DFT results

Compound, Symmetry, Case, Theory, Remark, Result, observed
ordered ZrSi0.5Ge0.5, Pmn21, "Ga(Si) center, 12.5% Ga doping", r²SCAN, -, electronic density of states near the Fermi level (within about 0.4 eV) 0.299 states/eV per atom, -
AuLi3, Fm-3m, "Vac(Li)^× center (next to 8 Li), 32-atom supercell", PBE+D3, -, electronic density of states near the Fermi level (within about 0.4 eV) 0.322 states/eV per atom, -
CsGaS2-mC16, -, "(0 0 1) facet, d_slab = 11.0 Å", PBE, -, calculated energy gap 2.65 eV, -
AlGaSb2, P3m1, -, PBEsol, doubtful: it includes the strain energy of another functional's geometry, ΔH_mix relative to AlSb (P63mc) and GaSb (P63mc) 3.068 meV/atom, -
InSb3Se3Te3, Cm, "2D sheet, layer number N = 1", r²SCAN+D4, -, calculated energy gap 0.66 eV, -
LaO6SbScY, R3, -, PBE, -, V/N 15.0 Å³/atom, -
Ba2O6SnTi, Fm-3m, -, LDA, -, ⟨ε∞⟩ 5.274; directionally averaged long-wavelength refractive index 2.296; optical birefringence (extraordinary minus ordinary) 0.000, -
InAlGa4N6, Cm, -, PET-MAD-S 1.6 (machine-learned potential), -, formation energy -0.71 eV atom⁻¹, -
AsGa3NP, P3m1, "Sn(As) center, 1-in-4 replacement", PBEsol, -, substitution energy E_sub 1.43 eV, -
Li3Se3Tl, Pm-3m, -, WC, doubtful, electronic density of states near the Fermi level (within about 0.4 eV) 0.246 states/eV per atom, -
CMoW, P21212, "Vac(W)^× center, 24-site supercell, all Δμ = 0 relative to the elemental phases", PBEsol, -, E_form 2.56 eV, -
CoCu, R-3m, -, PBE, -, electronic density of states near the Fermi level (within about 0.4 eV) 0.940 states/eV per atom; spin polarization near the Fermi level -61.81 %; largest local magnetic moment (spin contribution) 1.603 Bohr magnetons, -
ordered Tl3Si0.5Ge0.5F7, Cmmm, -, PBEsol, -, electron effective mass m* 0.48 m₀, -
ordered Mg0.5Zn0.5O, P3m1, "(11-20) facet, d_slab = 9.8 Å", HSE06, -, calculated lowest direct band-gap energy E_dir 3.760 eV, "Mg0.5Zn0.5O (alloy, P63mc): band gap = 4.5 eV (film)"
orthorhombic CuSe2, -, "(0 1 0) facet, d_slab = 12.5 Å", PBE, -, ⟨dNN⟩ 2.442 Å; separation of the film's two opposite outermost atomic planes 11.18 Å; minimum interatomic distance 2.405 Å, -
N2OSi2, Cmc21, "(0 1 0) facet, d_slab = 8.3 Å", PBE0@PBE, -, conduction band minimum below the vacuum level 2.72 eV, -
NiPdPt2, Pmmm, "(1 1 0) facet, d_slab = 6.7 Å", MACE-MPA-0 (machine-learned potential), -, γ_surf 1.51 J m-2, -
orthorhombic BaCl2, -, "(0 0 1) facet, d_slab = 14.0 Å", PBEsol, -, ionization potential (IP) 6.63 eV, -
AlTiW, Fmm2, "(0 0 1) facet, d_slab = 14.0 Å", WC, doubtful: it includes the strain energy of another functional's geometry, γ_surf 2.38 J m-2, -
ordered MgCrPBr0.25Cl0.75, Imm2, -, PBEsol, -, mean bond length at the Cl site for 4-fold coordination 2.538 Å, -
Cs2SnI6, Fm-3m, "(111) surface, 6.7 Å film", r²SCAN+D3(BJ)-ATM, -, ionization potential (IP) 5.94 eV, "Cs2SnI6 (Fm-3m): ionisation energy = 5.92 eV (approximate value, X-ray photoelectron spectroscopy)"
As2Ni2Sr, I4/mmm, "(1 0 1) facet, d_slab = 11.4 Å", PBEsol, -, electronic density of states near the Fermi level (within about 0.2 eV) 0.615 states/eV per atom, -
Ruddlesden–Popper Li2Nb2O7Sr, Cmcm, -, r²SCAN+rVV10, -, electron effective mass m* 0.47 m₀, -
ordered Sn0.4Ge0.6Se0.4Te0.6, Cm, "(0 1 0) facet, d_slab = 6.3 Å", PBEsol, -, ⟨dNN⟩ 2.655 Å; separation of the film's two opposite outermost atomic planes 4.469 Å; minimum interatomic distance 2.348 Å, -
24H-CdI2, -, "2D sheet, 2L", PBE0@PBE, -, calculated lowest direct band-gap energy E_dir 4.178 eV, "CdI2 (P63mc): smallest direct gap = 3.8 eV (at an unstated temperature, by optical reflectivity, on a single crystal)"
AsBi3Se6, Cm, "2D sheet, layer number N = 1", PBE+D3(BJ), -, formation energy -0.24 eV atom⁻¹, -
S2TaTi, Imm2, -, PBE, -, electronic density of states near the Fermi level (within about 0.2 eV) 0.570 states/eV per atom; mean Fermi velocity ⟨vF⟩ 4.084 10⁵ m/s, -
ordered AlP0.5Sb0.375As0.125, R3m, -, PBEsol, -, reciprocal of the direction-averaged inverse hole effective mass 0.234 m₀; ΔH_mix relative to Al2PAs (R3m) and Al2PSb (R3m) 8.111 meV/atom, -
AsAu2La2Sn, P-6m2, -, PBE, -, lattice constant a 4.673 Å; c lattice constant 8.128 Å; ρ_calc 9.349 g/cm^3; ⟨dNN⟩ 2.914 Å; minimum interatomic distance 2.698 Å, -
Pt2S6Sn, -, "Se(S) center (next to 1 Pt and 2 Sn) in a sheet, 1-in-18 replacement", r²SCAN, doubtful, ionization potential (IP) 6.35 eV, -
HfZr2CN2, Imm2, "(010) surface, 6.9 Å film", PBE, -, electronic density of states near the Fermi level (within about 0.2 eV) 0.298 states/eV per atom, -
TaTe4, P4/mcc, "(1 1 0) facet, d_slab = 18.4 Å", PBEsol, -, γ_surf 0.30 J m-2, -